At the MACE-MPA-0+D3(BJ) (machine-learned potential) level, InMn2AgTe4 [I-42m] (-0.75% equibiaxial strain in (001)) shows a mean atomic volume of 31.9 Å³/atom.

At the PBEsol level, anatase-type tin(IV) oxide shows a ΔEf of -1.66 eV/atom. As measured, SnO2 (tetragonal, P42/mnm) has a formation enthalpy of -580.7 kJ/mol (298 K).

According to LDA (VWN), Ni3IrY2 [R-3m] has a calculated band gap of 0.00 eV.

At the r²SCAN level, Ga4Se3S5 [P1] (-1.2% biaxial strain in the (001) plane) shows a static dielectric constant κ of 9.4.

At the GFN1-xTB (tight binding) level, Zr2SeS [Imma] (remark: doubtful: it relaxed to a cell whose proportions differ from the given one's by over 8%) shows a mean atomic volume of 21.2 Å³/atom.

According to vdW-DF-C09, Ta2W2Ru [C2/m] has a mean atomic volume of 16.0 Å³/atom.

At the optPBE-vdW level, Cd2OS [P3m1] (remark: without LO-TO splitting) shows a highest optical phonon frequency at Γ of 392 1/cm.

According to PET-MAD-S 1.6+D3(BJ) (machine-learned potential), SrCaSi [F-43m] has a vL (polycrystal) of 5.126 km s⁻¹, an aggregate shear-wave velocity VS of 3.018 km s⁻¹ and a ΘD (elastic) of 310.1 K.

At the HSE12s level, Sn2Al3RhY3 [P-62m] shows a softest optical mode frequency at q = 0 (negative if unstable) of 112.4 1/cm.

According to PBEsol, Lu2CN2O2 [P63/mmc] has an isotropic shear modulus μ (Hill approximation) of 30.43 GPa, a VRH-averaged elastic modulus E of 85.06 GPa, an elastic stiffness constant C11 of 199.9 GPa, an elastic stiffness constant C12 of 101.1 GPa and an elastic stiffness constant C13 of 96.47 GPa.

At the optB88-vdW level, CoPtO2 [R-3m] shows a N(E) within ~0.2 eV of EF of 0.220 states/eV per atom and an average vF of 5.221 10⁵ m/s.

According to PBEsol+SOC, Cu2Ca2SiGe [P-6m2] has a N(E) within ~0.2 eV of EF of 0.804 states/eV per atom.

According to PBEsol, Bi2ZnMg2CaN6 [P1] has an aggregate shear-wave velocity VS of 2.614 km s⁻¹ and a ΘD (elastic) of 353.3 K.

At the r²SCAN level, Cu2SiO3 [Cmc21] (remark: doubtful) shows a softest optical mode frequency at q = 0 (negative if unstable) of 31.77 1/cm, an average electronic part of the relative permittivity of 3.942 and a directionally averaged long-wavelength refractive index of 1.985.

At the LDA level, Ge2SiC [P-4m2] (uniaxial [110] strain of +0.75%) shows a N(E) within ~0.2 eV of EF of 0.064 states/eV per atom, an E_strain of 0.339 meV/atom and a uniaxial stress (tension positive) of 1.130 GPa.

At the HSE06 level, Ag2PdY3 [P4/mmm] (1.5 GPa) (remark: without LO-TO splitting) shows a highest optical phonon frequency at Γ of 160 1/cm.

According to PBEsol, Al4N2PAs [P3m1] (remark: without LO-TO splitting) has a highest optical phonon frequency at Γ of 704 1/cm.

According to vdW-DF3-opt1, AlCo2Ti2 [Immm] has a calculated band gap of 0.00 eV.

At the HSE06 level, IrBaAgH6 [F-43m] (at the lattice parameters of NaBaIrH6) shows a calculated minimum direct band gap of 4.540 eV.

At the HSE06 level, Y3GaAlN5 [I4mm] shows a mean atomic volume of 12.9 Å³/atom.

At the mBEEF level, InRh2Fe [R-3m] (+2% equibiaxial strain in (0001)) (remark: not the ground state) shows a total magnetic moment per atom of 0.00 μ_B/atom.

At the SevenNet-l3i5 (machine-learned potential) level, AlZn2NO2 [Cmc21] shows a softest optical mode frequency at q = 0 (negative if unstable) of 109.0 1/cm.

According to TM, Hg4ZnS5 [R3m] (remark: doubtful: it includes the strain energy of another functional's geometry) has a ΔEf of -0.22 eV/atom.

According to PBEsol, Al4PAs3 [R3m] has an average electron effective mass of 0.32 m0.

At the HSE06 level, Ga2Co3Ge2 [Immm] shows a ΔEf of 0.02 eV/atom.

At the TASK level, Al3B2As5 [I-4m2] shows a calculated minimum direct band gap of 1.244 eV.

According to HSE06, Heusler Co2MnGa [Fm-3m] (+1.6% uniaxial strain along [110]) has a calculated band gap of 0.00 eV. Experiment gives unstrained Co2MnGa (L2_1 full Heusler, Fm-3m) a band gap of 0 eV (metallic, no gap).

At the SCAN+rVV10 level, Cs2SiS3 [C2/m] (-1.5% uniaxial strain along [010]) shows an E_strain of 0.982 meV/atom and a uniaxial stress (tension positive) of -0.626 GPa.

At the LDA level, W7Nb [P4/mmm] (remark: doubtful) shows a N(E) within ~0.2 eV of EF of 0.383 states/eV per atom.

At the PBEsol level, HfZrO [P3m1] (+3.6% shear strain between [0001] and [1-100]) shows an electron-phonon interaction constant lambda of 0.353 and an electron mean free path at 300 K of 7.209 nm.

According to PBEsol, PbSi2CGe2 [P3m1] has a softest optical mode frequency at q = 0 (negative if unstable) of 55.49 1/cm.

At the PBEsol level, RhRuSrSi2 [I-4m2] (remark: without LO-TO splitting) shows a highest optical phonon frequency at Γ of 381 1/cm.